Computed values

PBEsol run on Na2KGd3S6 [C2/m] finished: magnetization M = 1.75 Bohr magnetons per atom
HSE06 run on Pt4IrCo [C2/m] finished: magnetization M = 0.75 Bohr magnetons per atom
PBEsol+SOC run on Bi2CuRuO6 [R3] (remark: not the ground state) finished: magnetization M = 0.12 Bohr magnetons per atom
LDA run on Heusler Co2MnGa [Fm-3m], +1.6% uniaxial strain along [110] finished: magnetization M = 1.02 Bohr magnetons per atom; vs measured: unstrained Co2MnGa (L21 full Heusler (Cu2MnAl type), Fm-3m): saturation moment per atom = 1.012 μB (magnetometry)